Calculated properties

[r²SCAN] (1 0 1)-oriented melilite-type Ba₂MgGe₂O₇ surface: surface energy σ = 0.9 J/m²
[r²SCAN] perovskite-type LuRh₃B: formation enthalpy = -0.9 eV per atom
[DD-RSH-CAM with spin-orbit coupling] Ba₂CdAs₂ (Ibam, #72): calculated excess of the smallest direct bandgap over the fundamental bandgap at the DD-RSH-CAM level = 0.17 eV
[the study of doping limits (r2SCAN, against HSE06's band edges)] SrP₃ (C2/m, #12): n-type dopability limit below the conduction-band minimum (CBM) = -0.308 eV, p-type pinning level E_pin − E_VBM = -0.41 eV
[RPBE] (3 1 1)-oriented cubic Laves phase HfFe₂ surface: DFT-RPBE adsorption energy E_ads of N = -2.14 eV
[HSE06] AgCdGaTe₃ (Cm, #8): calculated band gap = 0.7 eV
[r2SCAN+rVV10] (112̄0)-oriented Pd₂AuTe₆ surface (P3̄1m, #162): surface energy σ = 0.5 J/m²
[r²SCAN] RbSr₂Nb₃O₁₀ (P4/mbm, #127): formation enthalpy = -3.1 eV per atom
[HSE06, as a correction to r2SCAN+rVV10] (112̄0)-oriented CdAlSbTe surface (R3m, #160): E_vac − E_VBM (HSE06) = 5.37 eV, HSE06 electron affinity = 3.59 eV
[rev-vdW-DF2] Ta₃TeI₃Br₄ (P3m1, #156): cell volume per atom = 29 Å³ per atom
[HSE06] Na₂HgO₂ (I4/mmm, #139): calculated smallest direct gap = 3.04 eV, calculated Eg (with SOC) = 2.88 eV
[r2SCAN+rVV10] (0 1 0)-oriented Ba₈Bi₄O₁₇ surface (Cm, #8): surface energy σ = 0.9 J/m²
[r²SCAN] (1 1 0)-oriented Eu₃InN surface (Pm3̄m, #221): vacuum work function = 2.3 eV
[the study of a defect (r2SCAN+rVV10, against HSE06's band edges)] ordered Mg₀.₇₅Zn₀.₂₅Te (P4̄3m, #215), Cu-for-Mg substitution (Cu(Mg)): formation energy of the defect with the Fermi level at mid-gap, under growth conditions that favour it = 0.32 eV
[r²SCAN] CaY₂NS₂ (P3̄m1, #164): formation enthalpy = -2.2 eV per atom
[r²SCAN] Ti₂SiC MAX phase, dilute Dy solute: enthalpy of dissolution per Dy atom = 0.00 eV, E_sol(Dy) at the solubility limit = 1.72 eV, relaxation volume of the Dy solute = 12.1 Å³
[r²SCAN] K6Si2O7 (P21/c), (011) surface: surface energy σ = 0.5 J/m²
[r²SCAN] monoclinic LiVO3 (C2/c): cell volume per atom = 12 Å³ per atom
[r2SCAN+rVV10] Na₄Ba₃As₄ (Immm, #71): cell volume per atom = 28 Å³ per atom
[r²SCAN] (0 1 0)-oriented Pd₉Si₂ surface (Pnma, #62): vacuum work function = 4.6 eV
[r2SCAN+U+rVV10] 1T-CrTe2 (P-3m1): net magnetic moment μ = 0.0 μ_B/atom; vs expt.: saturation moment per atom 0.5667 μB
[r²SCAN] (1 1 1)-oriented Sr₂PdGe₃ surface (Fmmm, #69): vacuum work function = 3.5 eV
[r²SCAN] (0001)-oriented Ru₃Rh surface (P6₃/mmc, #194): surface energy σ = 2.7 J/m²
[HSE06 with spin-orbit coupling where it matters, averaged at 300 K, over all directions] ordered Cu₂Cd₀.₅Zn₀.₅SiS₄ (P4̄2m, #111): average hole effective mass (HSE06) = 1.03 m_e